Q: What does DFT (PBEsol) give for PtPd2NiSi4 (Pm, no. 6)?
A: The a is 8.020 Å, the b is 3.487 Å and the c-axis lattice parameter is 8.039 Å.

Task: estimate the DFT (PBEsol) result for the (111) surface of L12 Fe3Pt (Pm-3m) (8.5 Å film).
Answer: work function Φ 5.03 eV

Task: estimate the DFT (PBEsol) result for Li2AlGaO4 (Pc, no. 7).
Answer: E_f -2.45 eV/atom

Task: estimate the DFT (PBEsol) result for Ga substituting for Si (site 2 of 2) in TiSiO4 (P2) (1 in 6).
Answer: total magnetization of the cell 0.999 μB and highest spin magnetic moment among all atomic sites 0.137 μB

Task: estimate the DFT (PBEsol) result for a (100) slab of beta-NaFeO2-type magnesium silicon nitride (13.2 Å film).
Answer: ionization potential (IP) 4.86 eV

Q: What does DFT (PBEsol) give for a (110) slab of VCo2Al (Fm-3m, no. 225) (4.0 Å film)?
A: The ⟨dNN⟩ is 2.299 Å, the film thickness measured between the outermost atomic centers is 2.438 Å and the min. internuclear distance is 2.231 Å.

Q: What does PBE+D3 give for a 2D slab of Ge2CO2 (I-4m2, no. 119) (2 layers)?
A: The CBM depth below vacuum is 6.05 eV.

Task: estimate the SCAN result for molybdenum (Im-3m, no. 229).
Answer: density of electronic states g(E) within roughly 0.4 eV on either side of the Fermi level 0.565 states/eV per atom, Drude ħω_p (rms average over x, y and z) 8.903 eV and (ρλ)_avg over directions 6.100 10⁻¹⁶ Ω m²
In the lab, it shows a plasma energy of 7.46 eV (by Drude fit to optical constants). In the lab, Mo (Im-3m) shows a product of resistivity and mean free path of 6.2 10⁻¹⁶ Ω m² (film, 295 K, by Fuchs' model, Fuchs-Sondheimer fit of resistivity against thickness).

Q: What does DFT (LDA) give for P substituting for Se in PdSe2 (Pa-3) (1 in 16) (remark: doubtful: it includes the strain energy of another functional's geometry)?
A: The energy of substitution is -0.26 eV.

Q: What does DFT (PBE) give for a (001) slab of GaHg (P2_13, no. 198) (5.7 Å film)?
A: The density of electronic states g(E) within roughly 0.2 eV on either side of the Fermi level is 0.380 states/eV per atom.

Q: What does WC give for HfZrN2 (P3m1, no. 156)?
A: The density of electronic states g(E) within roughly 0.4 eV on either side of the Fermi level is 0.325 states/eV per atom.

Task: estimate the hybrid DFT (HSE06) result for zincblende gallium(III) phosphide (F-43m, no. 216).
Answer: computed maximum gap around the Fermi energy 2.344 eV and computed occupied-unoccupied gap 2.344 eV
Experimentally, it has a band gap of 2.3 eV (p-type).

Q: What does DFT (PBEsol) give for SnGeO4 (F222, no. 22)?
A: The ω_max(Γ) of the simulation cell is 801.2 1/cm and the ΔH_mix relative to SnO2 (I41/amd) and GeO2 (I41/amd) is 50.82 meV atom⁻¹.

Q: What does hybrid DFT (HSE06) give for a 2D slab of GeCrTe3?
A: The computed maximum gap around the Fermi energy is 1.009 eV, the computed occupied-unoccupied gap is 1.009 eV and the highest spin magnetic moment among all atomic sites is 3.284 μB.

Task: estimate the DFT (PBEsol) result for a (101) slab of Cu2Al3 (I4/mmm, no. 139) (8.2 Å film).
Answer: computed bandgap energy 0.00 eV

Q: What does HSE03 give for a sheet of PtS2 (P-3m1) (2 layers)?
A: The ionization potential (IP) is 5.88 eV.